BaCF in C2/m / HSE06+BSE / binding energy of the lowest Q = 0 exciton: 1.282 eV / E$_{opt}$ (first bright exciton): 4.085 eV / refractive index at 589 nm including excitonic effects: 1.778
CdInAsS in R3m / PET-MAD-S 1.6 (machine-learned potential) / heat of formation: -0.58 eV per atom
Lu$_6$TeO$_{12}$ in R$\bar{3}$ / HSEsol / V/N: 12.6 Å³ per atom
Ru2Ir3Ag in P4/mmm / PBEsol / heat of formation: 0.10 eV per atom
Sc$_3$In$_3$Al$_2$N$_8$ in P2/m, ε_[010] = -1%, uniaxial / r2SCAN / energy difference ΔE with respect to the unstrained lattice: 1.202 meV/atom / uniaxial stress (+ tensile, − compressive): -3.499 GPa
YTeH in P6$_3$/mmc / optPBE-vdW / lowest ω$_{opt}$(Γ) (< 0 if imaginary): 91.28 1/cm
Y$_2$ScInN$_4$ in P4/mmm / optB86b-vdW (remark: without LO-TO splitting) / top zone-centre optical mode: 489 1/cm
TiCuB in P$\bar{3}$m1, at the lattice parameters of TiAuB / HSE06 / D(E) averaged from about 0.2 eV below to about 0.2 eV above E$_F$: 0.482 states/eV per atom
Pt10InGa in C2/m / HSE06 / V/N: 15.4 Å³ per atom
V$_2$MoO$_8$ in Cmm2, biaxial ε$_∥$ = -2%, (001) plane / HSE12 / theoretical band-gap energy: 2.94 eV
BaCa$_3$S$_4$ in Cmmm, under +1.5% shear between [001] and [100] / PBEsol / ε(0): 14.0
Ca6SnO8 in Fm-3m, on the lattice of Cd6SnO8 / HSE06 / theoretical E$_g$^dir: 5.132 eV
KNaCdSiS$_2$Se$_2$ in P1 / PBEsol / lowest ω$_{opt}$(Γ) (< 0 if imaginary): 56.70 1/cm / ⟨ε$_∞$⟩: 5.330 / isotropically averaged refractive index n(λ → ∞): 2.309
CuAg in P6/mmm / HSE06 (remark: without LO-TO splitting) / top zone-centre optical mode: 230 1/cm
CuAu-ordered CuAlSe$_2$, ε_[110] = +0.8%, uniaxial / LDA / V/N: 20.2 Å³ per atom; vs measured: unstrained CuAlSe2 (I-42d): volume = 21.54 Å³/atom (diffraction)
GdYIr$_3$Ga in R3m, at 8 GPa / PBEsol+U / magnetic moment: 1.19 μB/atom
YRu$_2$P$_2$ in I4/mmm, under +3.38% shear between [100] and [001] / HSE06 / lowest ω$_{opt}$(Γ) (< 0 if imaginary): 107.8 1/cm
LiCd$_2$AlS$_4$ in I$\bar{4}$2m / r2SCAN / theoretical E$_g$^dir: 2.851 eV
Ba$_4$TeS$_3$ in Pm$\bar{3}$m / r2SCAN / V/N: 36.1 Å³ per atom
RuGe in P6/mmm / r2SCAN+rVV10 / V/N: 16.5 Å³ per atom
Mg$_2$BeP$_2$ in P3m1 / PBEsol / ε(0): 18.2
Cs$_2$KRbAu$_2$P$_2$ in Pm / optB88-vdW / theoretical band-gap energy: 0.83 eV
ZnTiN$_2$ in I$\bar{4}$2d / HLE17 / theoretical band-gap energy: 2.12 eV
chalcopyrite AgAlSe2 in I-42d, -1% uniaxial strain along [001] / r2SCAN (remark: without LO-TO splitting) / top zone-centre optical mode: 362 1/cm